DFT results

formula & space group & functional & volume [Å³ per atom] & experimental value \\
\hline
rock-salt NaI & - & r2SCAN+D3 & 32.6 & volume 33.90 Å³/atom (diffraction) \\
Be & P63/mmc & HSEsol & 7.8 & volume 8.11 Å³/atom (diffraction) \\
cementite (Fe3C) & - & AM05 & 8.9 & volume 9.69 Å³/atom (280 K, diffraction) \\
alpha-NiS & P63/mmc & r2SCAN0 & 14.8 & volume 13.71 Å³/atom (300 K, diffraction) \\
ZrIrSn & P-62c & HSE & 19.0 & ZrIrSn (P-62m): volume 18.88 Å³/atom (diffraction) \\
B11 ZrAg & P4/nmm & GGA-PBEsol & 19.4 & volume 19.85 Å³/atom (diffraction) \\
Cu12Sb4S13 tetrahedrite & - & PBE0 & 19.3 & volume 19.00 Å³/atom (295 K, diffraction) \\
YIG (Y3Fe5O12) & - & PBE0 & 11.8 & volume 11.79 Å³/atom (diffraction) \\
C15 TaV2 & Fd-3m & GGA-PBEsol & 14.6 & volume 15.29 Å³/atom (diffraction) \\
monoclinic NiWO4 & - & r2SCAN+D3 & 10.5 & volume 10.65 Å³/atom (diffraction) \\
Ag3PO4 & P-43n & RPBE & 15.1 & volume 13.68 Å³/atom (diffraction) \\
Pt & - & PBE+D3 & 15.2 & volume 15.09 Å³/atom (diffraction) \\
B11 TiAu & P4/nmm & MS2 & 16.5 & TiAu (Pm-3m): volume 17.23 Å³/atom (diffraction) \\
Ba2TiGe2O8 & Cmm2 & HSE & 15.9 & volume 15.61 Å³/atom (diffraction) \\
Ni2ZrAl & Fm-3m & vdW-DF3-opt2 & 14.1 & - \\
zinc-blende BSb & - & vdW-DF2 & 19.6 & - \\
CsTbCdSe3 & Cmcm & r²SCAN & 32.2 & volume 31.23 Å³/atom (153 K, diffraction) \\
CsSmGeSe4 & P212121 & r2SCAN+D3 & 31.1 & volume 31.04 Å³/atom (298 K, diffraction) \\
Na2CdGe2S6 & Cc & B3LYP & 26.4 & volume 23.99 Å³/atom (296 K, diffraction) \\
YAg2 & I4/mmm & BEEF-vdW & 22.3 & - \\
gamma′-Fe4N & Pm-3m & r2SCAN0 & 11.1 & Fe4N (P-43m): volume 10.89 Å³/atom (diffraction) \\
M'-YTaO4 & - & HSE & 12.3 & volume 12.25 Å³/atom (diffraction) \\
C15 YFe2 & Fd-3m & PET-OMATPES (a learned potential that was trained on r2SCAN), at its own relaxed structure and not DFT's & 16.6 & - \\
K3YF6 & P21/c & PBE+D3 & 18.8 & - \\
CaMg2 & P63/mmc & RPBE & 29.4 & volume 28.74 Å³/atom (293 K, diffraction) \\
diaspore (AlO(OH)) & - & vdW-DF2 & 7.9 & volume 7.38 Å³/atom (diffraction) \\
quartz-type GeO2 & - & r²SCAN & 13.7 & volume 13.53 Å³/atom (diffraction) \\
Th3P4-type La3Se4 & - & GGA-PBEsol & 25.6 & volume 26.56 Å³/atom (diffraction) \\
galena (PbS) & - & rev-vdW-DF2 & 26.5 & volume 25.91 Å³/atom (150 K, diffraction) \\
Mg2Cu & Fddd & GGA-PBEsol & 17.6 & volume 18.22 Å³/atom (diffraction) \\
Ca4LaO(BO3)3 & Cm & r²SCAN & 12.9 & volume 13.01 Å³/atom (diffraction) \\
Ba4Ge3S9Cl2 & P63 & rev-vdW-DF2 & 27.8 & volume 27.96 Å³/atom (293 K, diffraction) \\